Calculated properties

At the GGA-PBE level, IrF3 [R-3c] shows a V/N of 12.8 Å³ per atom. In the lab, it shows a volume of 12.13 Å³/atom (diffraction).
According to GGA-PBE, Al2GaSbAs2 [I-4m2, tetragonal] has a V/N of 25.9 Å³ per atom.
At the GGA-PBEsol level, AlBAs2 [P-4m2, tetragonal] (biaxial ε∥ = +2%, (001) plane) shows a bulk modulus of 86 GPa.
According to HSE, cadmoselite (cadmium selenide) has a theoretical bandgap of 1.64 eV. Measurements on it find a band gap of 1.8 eV (0 K).
At the LAK level, zinc-blende GaAs [F-43m] (+1.5% biaxial strain in the (001) plane) shows a V/N of 24.3 Å³ per atom. Measurements on unstrained GaAs (F-43m) find a volume of 22.59 Å³/atom (diffraction).
At the PBE0 level, Ge5Si [P3m1, trigonal] (biaxial ε∥ = +1.5%, (11-20) plane) shows a theoretical minimum direct band gap of 1.489 eV.
According to MS2, beta-lithium antimonide (biaxial ε∥ = +0.8%, (001) plane) has a theoretical minimum direct band gap of 2.874 eV. In experiments on Li3Sb (Fm-3m), the smallest direct gap is 3.1 eV (film, optical).
At the GGA-PBEsol level, L12 SnNi3 [Pm-3m, cubic] shows a bulk modulus of 189 GPa.
At the r²SCAN level, HfZr2TiN4 [I-4m2] shows an elastic stiffness c33 of 571.8 GPa, an elastic stiffness c44 of 135.8 GPa, a Poisson's ratio (Voigt–Reuss–Hill average) of 0.244, a speed of sound (longitudinal, polycrystalline) of 7.629 km s⁻¹, a shear sound speed (polycrystalline) of 4.439 km s⁻¹ and a ΘD (elastic) of 651.8 K.
According to PET-OMAD-S (machine-learned potential), ScAl3N4 [P3m1] has a formation energy per atom of -1.50 eV atom⁻¹.
According to PBE+D4, ZnSr2N2 [I4/mmm, tetragonal] (pressurized to 20 GPa) has a V/N of 15.7 Å³ per atom. In the lab, ZnSr2N2 (I4/mmm) at ambient pressure shows a volume of 19.24 Å³/atom (diffraction).
According to GGA-PBEsol, zinc-blende gallium(III) phosphide (biaxial ε∥ = +0.8%, (001) plane) has a me* of 0.31 m0. Experiment gives GaP (F-43m) an electron mass of 0.254 m_e (n-type, cyclotron mass, B along [100], pulsed-field cyclotron resonance).